AuSbSn (R3̄m) by DFT-LDA -> average DOS within approximately ±0.2 eV of the Fermi level 0.396 states/eV per atom
PdAuAl2 (Fm-3m) by r2SCAN meta-GGA -> ρ_calc 9.882 g/cm³, mean nearest-neighbor separation 2.692 angstrom, lattice parameter a 6.216 angstrom, shortest distance between gold and a neighbouring atom 2.692 angstrom
WN (P63mc), +1.6% biaxial strain in the (0001) plane, other dimensions held by DFT (PBEsol) -> calculated energy gap 0.00 eV
WRuCu (I4mm), -2% biaxial strain in the (110) plane by DFT (PBEsol) -> average DOS within approximately ±0.2 eV of the Fermi level 0.934 states/eV per atom, ⟨vF⟩ 2.271 10⁵ m/s, energy relative to the unstrained structure 21.02 meV atom⁻¹, average in-plane stress (σxx + σyy)/2 (tensile > 0) -12.71 GPa
WCuNi6 (P4/mmm) by r2SCAN meta-GGA -> ρ_calc 11.19 g/cm³, mean nearest-neighbor separation 2.495 angstrom, lattice parameter a 3.569 angstrom, unit cell dimension c 6.985 angstrom, mean Cu-site bond distance (CN = 12) 2.503 angstrom
Bi₂Ge₃O₉ (P6₃/m), +1.5% biaxial strain in the (0001) plane, other dimensions held by r2SCAN meta-GGA -> mean nearest-neighbor separation 1.805 angstrom, smallest first-neighbour distance of germanium 1.741 angstrom, longest center-to-vertex distance in the Ge coordination polyhedron 1.781 angstrom
Sc₃S₄ (C2/m) by PBEsol+SOC -> average DOS within approximately ±0.2 eV of the Fermi level 0.305 states/eV per atom
Ta3CrAl2C2 (P3m1) by DFT (PBEsol) -> average DOS within approximately ±0.2 eV of the Fermi level 0.404 states/eV per atom
VNi (P4/mmm), +1% uniaxial strain along [001] by r2SCAN meta-GGA -> average DOS within approximately ±0.2 eV of the Fermi level 0.857 states/eV per atom, ⟨vF⟩ 3.789 10⁵ m/s, energy relative to the unstrained structure 0.931 meV atom⁻¹, longitudinal stress in uniaxial tension (+) or compression (−) 2.825 GPa
In₂Sc₃GaN₆ (Pm) by LAK -> hole effective mass (harmonic mean over directions) 0.506 m₀
Ba₂MnGa₂O₆ (R3̄m) by DFT (PBEsol) -> ρ_calc 5.977 g/cm³, mean nearest-neighbor separation 2.052 angstrom, lattice parameter a 5.747 angstrom, unit cell dimension c 16.46 angstrom, mean Ga-site bond distance (CN = 3) 1.850 angstrom
ordered LaMg₂.₅Zn₁.₅ (C2) by r2SCAN meta-GGA -> average DOS within approximately ±0.2 eV of the Fermi level 0.711 states/eV per atom
CoNiAl4O8 (F-43m) by revTPSS (remark: not the ground state) -> calculated energy gap 0.00 eV
Mn₃AlTe₆ (Pm), at 3 GPa by HSE06 hybrid DFT (remark: doubtful: the run may have ended in a false, metastable or unconverged electronic or spin state) -> net spin moment 1.01 μB per atom
15R-ZnS (R3m), +1.5% uniaxial strain along [0001] by HSE06 hybrid DFT -> calculated smallest valence-to-conduction band gap at the same k-point 3.257 eV, hole effective mass (harmonic mean over directions) 0.478 m₀, energy relative to the unstrained structure 1.515 meV atom⁻¹, longitudinal stress in uniaxial tension (+) or compression (−) 1.646 GPa [lab value: unstrained ZnS (phase not stated): hole mass 0.59 m_e; unstrained ZnS (sphalerite, F-43m): band gap 3.6 eV (at Γ)]
Ca₂CrSbO₆ (C2/m), spins up-up-down by optB86b-vdW+U -> largest local magnetic moment (spin contribution) 2.879 μB, E − E(FM start) 5.030 meV per Cr atom [lab value: Ca2CrSbO6 (P21/c): ordered moment 2.564 μB (for Cr, 2 K, neutron powder diffraction)]